Simulation summary

formula  symmetry  case  theory  ΔG_pbx (pH 7, 0.15 V) [eV atom⁻¹]  fraction of non-O, non-H atoms dissolved or released as gas at pH 7 and 0.15 V [%]  volume of oxygen-bearing solid decomposition products relative to the original volume at 0.15 V and pH 7
Ag4CdSi2S7  Cc  pH: 7  a Pourbaix diagram (r2SCAN, with tabulated energies of ions and oxides)  0.40  57  0.0